crystal	space group	system	theory	remark	result	lab value
spinel cadmium ferrite	#227	-	DFT (PBE)	-	formation energy -1.14 eV per atom	formation enthalpy = -1065 kJ/mol (298 K)
orthorhombic GdFeO3 (gadolinium orthoferrite)	#62	-	vdW-DF3-opt2	-	spin contribution to the Gd magnetic moment 6.78 Bohr magnetons; spin contribution to the Fe magnetic moment 3.48 Bohr magnetons	-
1T-vanadium diselenide	#164	-	revTPSS	-	formation energy -0.73 eV per atom	-
orthorhombic PbAlO(BO3)	#62	-	DFT (PBEsol)	-	cell volume per atom 11.6 Å3/atom	volume = 11.33 Å³/atom (diffraction)
B1 lead(II) sulfide	-	-	hybrid DFT (HSE06)	-	modulus of elasticity in shear (isotropic) 33.1 GPa; polycrystalline Young's modulus E 83.3 GPa; aggregate Poisson's ratio 0.260; elastic stiffness coefficient c11 138 GPa; elastic stiffness coefficient c12 18.1 GPa; elastic stiffness coefficient c13 18.1 GPa	shear modulus = 33 GPa (cubic, polycrystal, 293 K, isotropic average from single-crystal data), Young's modulus = 70.2 GPa (300 K, ultrasonic pulse-echo), Poisson's ratio = 0.27 (polycrystal, PECS sintered), C11 = 127 GPa (galena, single crystal, 298 K), C12 = 29.8 GPa (300 K)
monoclinic TlAsSe2	#14	based on the r²SCAN-rVV10 crystal structure	G0W0 from r2SCAN	-	calculated minimum direct band gap 1.76 eV	-
tetragonal LuNi2B2C (lutetium nickel borocarbide)	#139	-	AM05	-	cell volume per atom 10.2 Å3/atom	-
rhombohedral Sb	R-3m	-	DFT (PBEsol)	-	cell volume per atom 29.8 Å3/atom	volume = 29.99 Å³/atom (78 K, diffraction)
orthorhombic BaHo2ZnO5	#62	based on the r²SCAN-rVV10 crystal structure	DFT (r2SCAN)	-	ε∞ 4.22	-
monoclinic LiV3O8 (lithium trivanadate)	#11	-	revPBE	-	a-axis length 7.167 Å; b-axis length 3.589 Å; lattice constant c 12.024 Å; β angle 104.91 deg	-
xenotime thulium phosphate	-	-	r2SCAN0	-	highest zone-center phonon frequency with LO-TO splitting 1239 1/cm	-
kotoite-type nickel orthoborate	-	r2SCAN+D3 geometry	hybrid DFT (HSE06)	on the structure from r²SCAN+D3, of the electrons alone, at long wavelengths	optical refractive index 1.90; n_max − n_min 0.0577	-
danburite (CaSi2B2O8)	-	-	DFT (r2SCAN)	-	formation energy -2.99 eV per atom	-
alpha-dysprosium	-	-	BLYP	4f moments left out	spin contribution to the Dy magnetic moment 0.00 Bohr magnetons	ordered moment = 9.5 μB (hexagonal, for Dy, neutron diffraction)
Heusler Co2FeGa	-	-	revPBE+D3	-	formation energy -0.28 eV per atom	formation enthalpy = -103 kJ/mol (give or take 0.027, at 298 K, by direct synthesis calorimetry)
cubic BTO	-	-	hybrid DFT (HSE06)	-	cell volume per atom 12.6 Å3/atom	volume = 12.89 Å³/atom (diffraction)
tetragonal KAg2PS4	#121	-	revPBE	-	cell volume per atom 24.6 Å3/atom	volume = 22.56 Å³/atom (diffraction)
geikielite (magnesium titanate)	#148	-	r2SCAN0	-	highest zone-center phonon frequency with LO-TO splitting 854 1/cm	-
orthorhombic Cs2Cd3Te4	#72	-	r2SCANh	-	calculated minimum direct band gap 2.66 eV	band gap = 2.45 eV (direct)
monoclinic gallium(III) oxide	-	-	hybrid DFT (HSE06)	-	formation energy -1.94 eV per atom	formation enthalpy = -1089.1 kJ/mol (β, monoclinic)
CaCl2-type CaBr2	Pnnm	-	rev-vdW-DF2	-	cell volume per atom 32.2 Å3/atom	volume = 32.74 Å³/atom (diffraction)
orthorhombic Rb2AgVS4	#70	based on the r²SCAN-rVV10 crystal structure	QSGW	-	calculated minimum direct band gap 3.14 eV	-
trigonal CaI2 (calcium iodide)	#164	based on the r²SCAN-rVV10 crystal structure	mBJ	-	calculated band gap Eg 4.24 eV	band gap = 6.0 eV
ulexite (NaCaB5O6(OH)6·5H2O)	-	-	revPBE	-	bulk elastic modulus 19 GPa	-